Computed values

We ran HSEsol on the (10-10) surface of SnKAs (P6<sub>3</sub>mc, hexagonal) (3.6 Å film) and found that its theoretical E<sub>g</sub> is 1.11 eV. When bulk SnKAs (P63mc) is measured, the band gap is 0.65 eV (powder, diffuse reflectance).